Compound & Space group & System & Functional & Remark & Result & experiment \\
\hline
ordered Hg0.75Zn0.25Se0.25Te0.75 & Pmm2, orthorhombic & +1.6% (001) biaxial strain & PET-OMAD-S (machine-learned potential) & - & total energy per atom referenced to zero strain 1.874 meV atom⁻¹; ⟨σ∥⟩ (tension positive) 0.592 GPa & - \\
In5Sn & C2/m, monoclinic & - & PBEsol & - & a-axis lattice constant 5.968 Å; cell parameter along the b axis 9.405 Å; c 6.127 Å; ρ_calc 7.439 g/cm^3; average nearest-neighbor distance 3.128 Å; cell angle beta (conventional cell) 115.9 degrees & - \\
HgSc2Se4 & P-42m, tetragonal & - & PET-OMat-S (machine-learned potential) & - & formation enthalpy -1.1 eV per atom & - \\
Cs2KMoBrF5 & I4mm & +1.5% biaxial strain in the (001) plane & HSE06 & - & net magnetic moment μ 0.3 μB per atom & - \\
ilmenite NiTiO3 & - & - & r2SCAN & not the ground state & formation enthalpy -2.5 eV per atom & formation enthalpy = -1202 kJ/mol (298 K, Kubaschewski's thermochemical tables) \\
ordered Cd0.5Zn0.5SiSb0.5P1.5 & P1, triclinic & at a pressure of 8 GPa & RS-DDH & - & calculated bandgap 1.4 eV & - \\
Ta2W3CN4 & P-6m2, hexagonal & in the unit cell of Ta2Nb3CN4 & PBEsol & - & room-temperature resistivity 139 μΩ·cm & - \\
Ti3C2Ge & P6_3/mmc, hexagonal & +0.8% (0001) biaxial strain & r²SCAN+SOC & - & D(E) averaged from about 0.4 eV below to about 0.4 eV above EF 0.314 states/eV per atom; total energy per atom referenced to zero strain 2.001 meV atom⁻¹; ⟨σ∥⟩ (tension positive) 3.282 GPa & - \\
Cd2CuInS4 & I-42m, tetragonal & in the unit cell of Mg2CuInS4 & HSE06 & - & calculated smallest valence-to-conduction band gap at the same k-point 1.616 eV & - \\
ordered CaIn1.5Ga0.5Te4 & Pm, monoclinic & +3.6% (010) biaxial strain, out-of-plane dimension fixed & r2SCAN & - & calculated smallest valence-to-conduction band gap at the same k-point 1.311 eV & - \\
ordered Sn0.375Si0.125Ge0.5 & Cm, monoclinic & uniaxial strain ε = +1.5% along [001] & vdW-DF3-opt2 & - & D(E) averaged from about 0.2 eV below to about 0.2 eV above EF 0.106 states/eV per atom & - \\
MoAl5 & P6_322, hexagonal & - & PBEsol & - & D(E) averaged from about 0.4 eV below to about 0.4 eV above EF 0.200 states/eV per atom; modulus of rigidity (Hill average) 99.98 GPa; Young's modulus E in the Hill approximation 237.6 GPa; stiffness matrix element C11 244.5 GPa; stiffness matrix element C12 64.93 GPa; stiffness matrix element C13 60.45 GPa & - \\
WRuNi2 & I4/mmm, tetragonal & - & PBEsol & - & bulk modulus B 292 GPa & - \\
ScMo2Al4 & I4/mmm, tetragonal & - & MS1 & - & D(E) averaged from about 0.2 eV below to about 0.2 eV above EF 0.453 states/eV per atom & - \\
pyrite-type PtSb2 & Pa-3 & - & rev-vdW-DF2 & - & V/N 23 Å3/atom & volume = 22.28 Å³/atom (diffraction) \\
Y4Se3SCl4 & Fmm2 & +0.75% shear strain between [100] and [001] & rVV10 & - & total energy per atom referenced to zero strain 0.031 meV atom⁻¹; stress in shear 0.046 GPa & - \\
VP4 & C2/m, monoclinic & - & LDA & - & V/N 15 Å3/atom & - \\
InAl2AsSb2 & P3m1 & - & LDA & - & modulus of rigidity (Hill average) 27.52 GPa; Young's modulus E in the Hill approximation 70.93 GPa; stiffness matrix element C11 95.49 GPa; stiffness matrix element C12 37.99 GPa; stiffness matrix element C13 32.15 GPa; stiffness matrix element C33 108.2 GPa & - \\
VFe4Pd & F-43m, cubic & in the unit cell of NbFe4Pd & OFR2 & doubtful & D(E) averaged from about 0.2 eV below to about 0.2 eV above EF 0.947 states/eV per atom; spin polarization around the Fermi energy -19.41 %; highest spin magnetic moment among all atomic sites 2.100 μ_B & - \\
ScCu4Cd & F-43m & -1.2% biaxial strain in the (110) plane & PET-MAD-S 1.6 (machine-learned potential) & - & total energy per atom referenced to zero strain 2.827 meV atom⁻¹; ⟨σ∥⟩ (tension positive) -2.676 GPa & - \\
ordered Mg0.25Zn0.75Se0.75Te0.25 & P3m1, trigonal & +1% (11-20) biaxial strain & r2SCAN & without LO-TO splitting & highest-frequency Γ mode without LO–TO splitting 300 cm⁻¹ & - \\
B4AsP3 & Cm, monoclinic & - & GFN1-xTB (tight binding) & - & bulk modulus B 159 GPa & - \\
InSe & I4/mmm, tetragonal & - & PBEsol+D3 & doubtful: it includes the strain energy of another functional's geometry & energy relative to the R3m phase -29.57 meV atom⁻¹ & - \\
zinc blende GaN & F-43m, cubic & - & LDA & - & calculated bandgap 2.1 eV & band gap = 3.23 eV (cubic, 300 K) \\